crystal & symmetry & case & lab value & theory & remark & result \\
\hline
half-Heusler MgLiAs & - & - & - & LDA & - & volume 18.7 Å³ per atom \\
Ta & Im$\bar{3}$m & -0.5% biaxial strain in the (001) plane & - & PBEsol & - & resistivity times mean free path, ρλ (in the basal plane) 4.075 10⁻¹⁶ Ω m²; resistivity times mean free path, ρλ (along c) 4.201 10⁻¹⁶ Ω m²; energy relative to the unstrained cell 0.732 meV/atom; mean in-plane stress, positive in tension -1.282 GPa \\
WVC2 & P-6m2 & - & - & PET-OMAD-S (machine-learned potential) & - & shear modulus (Hill average) 115.0 GPa; Young's modulus (Hill average) 303.0 GPa; Poisson's ratio (Hill average) 0.317; longitudinal speed of sound in a polycrystal 6.699 km/s; transverse speed of sound in a polycrystal 3.467 km/s; elastic Debye temperature 516.0 K \\
omega-phase Ti & - & -0.5% biaxial strain in the (0001) plane & - & PBEsol & without LO-TO splitting & highest zone-center phonon frequency 225 cm⁻¹ \\
RuNbSi$_{2}$ & I$\bar{4}$m2 & - & - & PBEsol & - & calculated band gap 0.00 eV \\
SnCu$_{2}$Pd & P$\bar{6}$m2 & - & - & PET-OMat-S (machine-learned potential) & - & formation energy 0.04 eV per atom \\
rock-salt YSb & Fm-3m & - & - & PBE & without LO-TO splitting & highest zone-center phonon frequency 159 cm⁻¹ \\
Ir$_{6}$VNb & Fm$\bar{3}$m & - & - & PBE & - & formation energy -0.53 eV per atom \\
chalcopyrite GaAgTe$_{2}$ & - & - & - & PBE+D3 & - & hole mass (harmonic mean over directions) 0.093 m_e \\
β-SrCN$_{2}$ & - & +0.8% biaxial strain in the (0001) plane & - & PBEsol & - & hole mass (harmonic mean over directions) 0.865 m_e; energy relative to the unstrained cell 0.503 meV/atom; mean in-plane stress, positive in tension 0.705 GPa \\
wurtzite ZnS & - & -2% biaxial strain in the (11-20) plane & unstrained ZnS (2H, P63mc): band gap = 3.91 eV (2 K, gap at Gamma) & HSE06@PBE & - & calculated smallest direct gap 3.562 eV \\
IrRu & P$\bar{6}$m2 & - & - & PBEsol & - & bulk modulus 372 GPa \\
IrCuAl2 & P-6m2 & - & - & LDA & doubtful & mean Fermi velocity 4.841 10⁵ m/s \\
D022 Al$_{3}$Ti & - & -0.75% biaxial strain in the (001) plane & Al3Ti (I4/mmm): resistivity = 20 μΩ cm (film, approximate value) & PBEsol & - & resistivity at 300 K 9.2 μΩ cm \\
AuLuGe & P6$_{3}$mc & at 8 GPa & - & PBE+SOC & doubtful & density of states within about 0.2 eV of the Fermi level 0.141 states/eV per atom \\
TiN & - & at 2.5 GPa & TiN (rock-salt (B1), Fm-3m) at ambient pressure: band gap = 0 eV (a metal, no gap) & WC & - & calculated band gap 0.00 eV \\
ZrCu & P4/nmm & - & - & rVV10 & - & density of states within about 0.2 eV of the Fermi level 0.614 states/eV per atom; mean Fermi velocity 4.734 10⁵ m/s \\
ZnSe & - & at 0.5 GPa & ZnSe (F-43m) at ambient pressure: band gap = 2.6 eV (300 K) & HSE06@PBE & - & calculated smallest direct gap 2.406 eV \\
NbVN$_{2}$ & P$\bar{6}$m2 & on the lattice of HfNbN2 & - & r²SCAN & - & resistivity from phonons at 300 K (in the basal plane) 48.90 μΩ cm; resistivity from phonons at 300 K (along c) 44.43 μΩ cm; electron-phonon coupling constant λ 0.324; electrons' mean free path at 300 K 5.612 nm \\
3C-SiC & - & +2% uniaxial strain along [110] & unstrained SiC (3C, F-43m): smallest direct gap = 6.0 eV (298 K) & GW (G0W0@PBE) & - & calculated smallest direct gap 5.424 eV \\
chalcopyrite AlAgTe$_{2}$ & - & - & - & PET-OMAD-S (machine-learned potential) & - & elastic constant C44 22.30 GPa; highest zone-centre vibration of the computed cell 309.4 cm⁻¹; Poisson's ratio (Hill average) 0.346; longitudinal speed of sound in a polycrystal 3.582 km/s; transverse speed of sound in a polycrystal 1.739 km/s; elastic Debye temperature 187.2 K \\
marcasite-type RuP$_{2}$ & - & - & - & PBEsol & - & mean electron effective mass 0.66 electron masses \\
A15 PtTi$_{3}$ & - & - & - & PBEsol & - & resistivity at 300 K 66.6 μΩ cm \\
zinc-blende GaP & F-43m & +1% biaxial strain in the (001) plane, other dimensions held & unstrained GaP (zincblende, F-43m): electron mass = 0.35 m_e & PBE & - & mean electron effective mass 0.34 electron masses \\
B$_{2}$PSb & R3m & +3% uniaxial strain along [0001] & - & PBEsol & doubtful: the gap is so narrow that the bands may be crossed or inverted & calculated band gap 0.12 eV \\
Ni$_{2}$YB$_{2}$C & I4/mmm & -1% biaxial strain in the (001) plane & - & PBE & - & density of states within about 0.2 eV of the Fermi level 0.503 states/eV per atom; energy relative to the unstrained cell 2.002 meV/atom; mean in-plane stress, positive in tension -2.915 GPa \\
AgLaSb$_{2}$ & P4/nmm & - & highest zone-centre phonon = 151 cm⁻¹ (single crystal, 295 K, Raman) & PBEsol & without LO-TO splitting & highest zone-center phonon frequency 160 cm⁻¹ \\
Ag$_{3}$LaB$_{2}$ & P6/mmm & - & - & r²SCAN & - & lowest optical phonon at the zone centre (negative if imaginary) 85.70 cm⁻¹ \\
BN & F$\bar{4}$3m & -3% biaxial strain in the (001) plane & unstrained BN (zincblende, F-43m): band gap = 6.4 eV (300 K, indirect) & PBE & - & calculated band gap 4.10 eV \\
α-Hf & - & - & - & r²SCAN & doubtful & mean Fermi velocity 4.255 10⁵ m/s \\
rock-salt LaSe & Fm-3m & - & - & MACE-MPA-0 (machine-learned potential) & - & shear modulus (Hill average) 32.49 GPa; Young's modulus (Hill average) 83.93 GPa; elastic constant C11 162.3 GPa; elastic constant C12 19.69 GPa; elastic constant C44 17.99 GPa; Poisson's ratio (Hill average) 0.292 \\
HfFeSi & Pnma & - & - & PET-OMAD-S (machine-learned potential) & - & volume 14.1 Å³ per atom \\